Computed values

- (100) orthorhombic MoWSi$_4$ surface [Cmmm, no. 65], 9.0 Å thick film: SCAN work function 4.29 eV
- MgCd2Co3O6 [Cm]: PET-OMat-S (machine-learned potential) bulk modulus 111 GPa
- (11$\bar{2}$0) hexagonal HfZrN$_2$ surface [P$\bar{6}$m2, no. 187], 4.8 Å thick film: PBE mean distance to the nearest neighbour 2.114 Å, distance between the film's outermost nuclei 3.059 Å, shortest distance between two atoms 2.055 Å
- rhombohedral WSSe [R3m, no. 160]: PBE+D3(BJ) volume 18.5 Å³/atom
- InTe (indium monotelluride), Cd$_{In}$ in a sheet, 1/18 substitution: PBE (remark: doubtful: it includes the strain energy of another functional's geometry) substitution energy 0.81 eV
- trigonal HfTiN$_2$ [P3m1, no. 156], O$_{N}$ (site 4 of 6), 5.56% O doping: PBEsol density of states within about 0.4 eV of the Fermi level 0.361 states/eV per atom
- hexagonal WMoSe$_4$ [P$\bar{6}$m2, no. 187], Ta$_{W}$, 1/4 substitution: PBE (remark: doubtful: the moment doesn't fit the electron count, so bands are partly filled on this k-mesh) net spin moment of the cell 0.625 μB, largest spin moment on one atom 0.139 μB
- monoclinic Zn$_3$Cd$_5$S$_4$Se$_2$Te$_2$ [Cm, no. 8]: r2SCAN calculated band gap 0.72 eV
- trigonal Cd$_6$S$_5$Se [P3m1, no. 156]: PBEsol lattice constant a 4.146 Å, lattice constant c 20.27 Å
- monoclinic SbNbS$_4$ [P2/m, no. 10], isolated sheet, 1L: PBE (remark: doubtful: it includes the strain energy of another functional's geometry) formation energy -0.56 eV/atom
- Ir₆YLuBC₃ [#187]: SevenNet-l3i5 (machine-learned potential) formation energy -0.08 eV/atom
- LuSc2N3 [P-3m1]: PBEsol formation energy -2.07 eV/atom
- trigonal ZrRuP (zirconium ruthenium phosphide) [P31m, no. 157], Au$_{Ru}$, 1/9 substitution: r2SCAN density of states within about 0.4 eV of the Fermi level 0.479 states/eV per atom
- TiOCl [Pmmn], sheet, 1 layer: PBE+D3(BJ) density of states within about 0.2 eV of the Fermi level 0.533 states/eV per atom
- (0001) corundum-type indium(III) oxide surface, 19.3 Å thick film: PBEsol ionization energy 6.40 eV; vs observed: In2O3 (Ia-3): ionisation energy = 8.15 eV
- monoclinic ZrSnTe$_4$ [P2/m, no. 10], isolated sheet, 1L: PBE+D3(BJ) work function 5.14 eV
- (100) orthorhombic In$_3$PAs$_2$ surface [Imm2, no. 44], 4.3 Å thick film: PBEsol surface energy 0.49 J/m2
- (110) cubic Li$_2$ZnGe surface [F$\bar{4}$3m, no. 216], 10.8 Å thick film: PBE (remark: doubtful: it includes the strain energy of another functional's geometry) surface energy 0.63 J/m2
- Si2CGe [P3m1], As substituting for Ge (site 2 of 3), 1 in 9: PBEsol (remark: doubtful) substitution energy -0.11 eV
- (11$\bar{2}$0) rhombohedral In$_2$GaAlN$_4$ surface [R3m, no. 160], 8.3 Å thick film: PBEsol electron affinity 4.58 eV
- monoclinic Ga$_4$Al$_2$N$_4$SbP [Cm, no. 8]: PBE volume 16.6 Å³/atom
- KInS2 [R-3m], (11-20) surface, 5.9 Å film: PBE surface energy 0.33 J/m2
- HfSiO4 [I41/amd]: SevenNet-l3i5 (machine-learned potential) volume 11.0 Å³/atom; vs observed: volume = 10.73 Å³/atom (diffraction)
- TiNiSi [F-43m]: PBE lowest optical phonon at the zone centre (negative if imaginary) 293.5 cm⁻¹, birefringence (extraordinary less ordinary index) 0.000
- monoclinic Co$_3$Ni$_3$Sn$_4$TeS$_3$ [Cm, no. 8]: LDA (remark: doubtful: it includes the strain energy of another functional's geometry) formation energy -0.39 eV/atom
- KNi2S2 [I4/mmm], (101) surface, 7.3 Å film: PBE surface energy 0.31 J/m2
- NbP [I41md], W substituting for Nb, 1 in 18: PBEsol (remark: doubtful) substitution energy 1.03 eV
- (110) α-cesium chloride surface [Pm$\bar{3}$m, no. 221], 11.2 Å thick film: LDA electron affinity 1.12 eV
- hcp Cu [P63/mmc], (0001) surface, 8.2 Å film: PBE work function 4.42 eV; vs observed: Cu (Fm-3m): work function = 4.59 eV
- Bi2Pd [I4/mmm]: PET-OMat-S (machine-learned potential) formation energy -0.18 eV/atom
- 2H delafossite copper gallium oxide: HSEsol calculated smallest direct gap 3.770 eV; vs observed: CuGaO2 (Pna21): band gap = 1.47 eV (powder, diffuse reflectance absorption edge)
- orthorhombic PbBr$_2$ (lead(II) bromide) [Pnma, no. 62], isolated sheet, 1L: LDA mean electron effective mass 0.30 m_e